Task: estimate the DFT-r2SCAN result for host Al-O bond close to the interface of an amorphous Al2O3 film on amorphous InGaZn4O7 (2.9 Å into the amorphous Al2O3 from interface 1, total charge 0, reaction: Al-O + H2 → Al-H + H-O) (remark: one path at one site in one model; the reactants have a lower arrangement; not checked against measurements).
Answer: IS energy referenced to the separated reactants, neutral site and gas-phase H2 1.20 eV

Q: What does r2SCAN + Boltzmann transport with a constant mean free path give for L21 Ni2HfAl (geometry optimized at the r²SCAN level) (remark: this method missed its lab check; the mean Hall coefficient's sign depends on the scattering that is assumed; the bands' parts of the mean Hall coefficient nearly cancel, so unequal scattering could change even its sign)?
A: The low-field Hall coefficient R_0 at T = 295 K is 0.102 ×10⁻¹⁰ m³/C.

Q: What does scalar-relativistic r2SCAN give for an isolated neutral V–Ag atom pair (energetically lowest electronic state obtained)?
A: The energy difference ΔE between the second-lowest and lowest electronic configurations found at a separation of 1.5 Å is 0.33 eV, the energy difference ΔE between the second-lowest and lowest electronic configurations found at a separation of 1.6 Å is 0.22 eV, the energy difference ΔE between the second-lowest and lowest electronic configurations found at a separation of 1.8 Å is 0.07 eV, the energy difference ΔE between the second-lowest and lowest electronic configurations found at a separation of 2 Å is 0.05 eV, the energy difference ΔE between the second-lowest and lowest electronic configurations found at a separation of 2.2 Å is 0.10 eV and the energy difference ΔE between the second-lowest and lowest electronic configurations found at a separation of 2.4 Å is 0.11 eV.

Q: What does DFT-r2SCAN give for a Ga atom (bonded to 5 O at 1.86 to 2.14 Å) in amorphous InGaZnO_x (In/Ga/Zn molar ratio 1/2/1) (non-defective cell, melt-quench realization 2) (remark: such values missed their lab check; a learned potential made the glass)?
A: The C_Q(⁷¹Ga) is 12.3 MHz and the asymmetry parameter of the nuclear quadrupole interaction is 0.38.

Q: What does DFT-r2SCAN give for BaZnSi (space group P63/mmc)?
A: The cell length a is 4.353 angstrom and the c lattice constant is 9.833 angstrom.
When it is measured, a = 4.387, c = 9.683 Å (diffraction).

Q: What does TASK give for interstitial H near the Si(001)/Si3N4 interface (depth 2.1 Å in Si (interface 1), bonded to 1 Si in charge state +1 and to 1 Si in charge state -1) (remark: one site in one model; shallow levels aren't counted; its depth differs with its charge)?
A: The energetically favored charge state with E_F at the VBM of silicon is 1 e and the q(E_F = E_C), Si is 0.00 e.

Q: What does r2SCAN-D4/SMD//B3LYP-D4 give for the aqueous reaction HF + [SiF3(OB(OH)3)]⁻ → SiF4 + [B(OH)4]⁻ (1 M undissociated species in pure water, implicit solvent only) (remark: ωB97M-V favors borates' fluorination far too much, to judge by measurements; the continuum hydrates HF too weakly; continuum solvation is poor at so high a charge)?
A: The Gibbs free energy change for the reaction at 25 °C is 12.0 kJ/mol.

Task: estimate the HSE06 on r2SCAN geometries result for a Ga atom (bonded to 4 O; 3.20 Å from the defect) at interstitial H (charge -1; as a hydroxyl; nearest metals In at 2.6 Å, In at 2.6 Å, In at 3.2 Å, Ga at 3.2 Å and In at 3.3 Å) in amorphous In-Ga-O with In:Ga = 3:1 (remark: such values missed their lab check; a learned potential made the glass; it may ionize in a larger cell; metals trap two of the electrons, and in HSE06 such forms are almost never as stable as charge +1).
Answer: C_Q(⁷¹Ga) 21.0 MHz

Task: estimate the r2SCAN+rVV10 result for the (01-12) surface of α (corundum, R-3c) Al2O3 (with water at a chemical potential of -1.5 eV from a free molecule's energy at 0 K, lowest termination found) (remark: not checked against measurements).
Answer: water coverage 8.2 H2O per nm²

Task: estimate the DFT-PBEsol result for wurtzite AlN doped with 4.17% Yb on the cation sites (fully relaxed, single Al46Yb2N48 SQS).
Answer: open-circuit longitudinal sound velocity along the c axis 9.90 km s⁻¹

Q: What does ωB97M-V//ωB97X-D3(BJ) give for the gas-phase dissociative ionization e⁻ + AuMe3(PMe3) → AuMe2(PMe3) + CH3⁺ + 2 e⁻ (remark: not checked against measurements)?
A: The thermochemical threshold at 0 K is 12.21 eV.

Q: What does ωB97X-D3(BJ) give for gaseous NiCpH⁺ (doublet, rearranged, cation of: (cyclopentadienyl)hydridonickel)?
A: The zero-point vibrational energy is 2.592 eV.

Q: What does r2SCAN molecular dynamics give for one impact of a neutral 14.3 eV Xe atom on bare Pt(111) (incident at 45° from the normal, on a line that passes 0.70 Å from Pt at the top and 1.57 Å from Pt at the top, slab at 0 K) (remark: one trajectory, not a mean)?
A: The peak depth of the impinging Xe relative to the slab's highest atom (negative on the vacuum side) is -1.55 angstrom, the minimum over time of the distance from the projectile to the nearest Pt atom is 1.96 angstrom and the max. recoil energy (target Pt atoms) is 6.05 eV.

Task: estimate the ωB97M-V/SMD//B3LYP-D4 with 12 explicit outer waters result for the water-solvated [NbO(C5H7O2)(OH)2(H2O)] complex (octahedral, singlet, ligand bound by 2 carbonyl O; ligand, in any protonation state: acetylacetonate).
Answer: intrinsic atomic orbital charge summed over the explicit outer waters 0.01 e

Q: What does scalar-relativistic ωB97M-V give for an isolated pair of neutral Ca and Cu atoms (lowest electronic state found, relative to the separate atoms) (remark: not checked against measurements)?
A: The pair potential V(r) at r = 0.2 Å is 10788.3 eV, the pair potential V(r) at r = 0.25 Å is 6604.2 eV, the pair potential V(r) at r = 0.3 Å is 4239.7 eV, the pair potential V(r) at r = 0.35 Å is 2862.2 eV, the pair potential V(r) at r = 0.4 Å is 2026.0 eV and the pair potential V(r) at r = 0.45 Å is 1482.7 eV.

Task: estimate the scalar-relativistic Hartree-Fock result for an isolated neutral Na–Zr atom pair (most stable electronic state found, E = 0 for the dissociated atoms) (remark: not checked against measurements).
Answer: pair potential V(r) at r = 0.2 Å 8363.4 eV, pair potential V(r) at r = 0.25 Å 5214.2 eV, pair potential V(r) at r = 0.3 Å 3401.8 eV, pair potential V(r) at r = 0.35 Å 2322.8 eV, pair potential V(r) at r = 0.4 Å 1655.4 eV and pair potential V(r) at r = 0.45 Å 1221.1 eV

Q: What does r2SCAN+rVV10 give for nickel (111) surface, bare before adsorption, with 28.9 × 10¹⁴ H atoms/cm² adsorbed (in-plane supercell area: 0.62 nm2)?
A: The mean Bader charge (added H bonded to 3 Ni, in an hcp hollow) is -0.22 e and the mean H-Ni bond length (added H bonded to 3 Ni, in an hcp hollow) is 1.662 Å.

Q: What does HISS + transition-state theory with a kT/h prefactor give for a regular O atom near the interface of amorphous Al2O3 on β-Ga2O3(-201) (5.4 Å into the amorphous Al2O3 from interface 2, total charge +1, reaction: O-H → H on another O, sought towards the channel's middle) (remark: one path at one site in one model; the reactants have a lower arrangement; not checked against measurements)?
A: The log10 of the forward rate constant (s⁻¹) from the ZPE-corrected barrier at 125 °C is 5.7 and the log10 of the forward rate constant (s⁻¹) from the ZPE-corrected barrier at 400 °C is 8.9.

Task: estimate the PBE0-D3(BJ)//ωB97X-D3(BJ) result for gaseous N2H (name: diazenyl radical) (remark: not checked against measurements; the neutral has a lower form).
Answer: vertical ionisation energy (VIE) 9.60 eV and adiabatic electron affinity EA_ad (anion fragments into a weakly bound complex) 0.73 eV

Q: What does binary-encounter-Bethe (BEB) theory on Hartree-Fock orbitals with an ωB97M-V threshold give for gaseous TaMe5 (name: pentamethyltantalum) (remark: not checked against measurements; Hartree-Fock's electronic state may differ from DFT's)?
A: The σ_ion (total, electron impact, 10 eV) is 0.350 Å², the σ_ion (total, electron impact, 12 eV) is 1.13 Å², the σ_ion (total, electron impact, 15 eV) is 3.05 Å², the σ_ion (total, electron impact, 20 eV) is 8.01 Å², the σ_ion (total, electron impact, 30 eV) is 14.6 Å² and the σ_ion (total, electron impact, 50 eV) is 19.6 Å².

Task: estimate the RPBE on rescaled r2SCAN geometries result for a free-standing (11-20) nanofilm (thickness 1.76 nm) of tantalum mononitride (space group P-6m2) (12 monolayers).
Answer: N(E_F) 0.191 states/(eV atom)

Q: What does r2SCAN-D4//ωB97X-D3(BJ) give for the reactant complex of the gas-phase protolysis WO2Cl2 + N2H4 → WO2(NH2NH)Cl + HCl (singlet) (remark: not checked against measurements)?
A: The enthalpy at 298 K with respect to the infinitely separated reactants is -100.7 kJ/mol.

Task: estimate the scalar-relativistic r2SCAN result for an isolated pair of neutral He and Tc atoms (lowest electronic state found).
Answer: highest occupied orbital eigenvalue ε_H at 0.3 Å -4.61 eV, highest occupied orbital eigenvalue ε_H at 0.35 Å -4.63 eV, highest occupied orbital eigenvalue ε_H at 0.4 Å -4.69 eV, highest occupied orbital eigenvalue ε_H at 0.45 Å -4.78 eV, highest occupied orbital eigenvalue ε_H at 0.5 Å -4.68 eV and highest occupied orbital eigenvalue ε_H at 0.6 Å -4.47 eV

Task: estimate the DFT-r2SCAN result for a missing O atom near the interface of SiO2 with 4H-SiC(11-20) (1.7 Å from interface 2 in a-SiO2, coordinated by 2 Si) (remark: one site in one model; shallow levels aren't counted; the defect moves or rebonds away from this site).
Answer: q(E_F = E_VBM), 4H-SiC 2 e and defect charge state with the Fermi level at the conduction band edge of 4H-SiC 0.00 e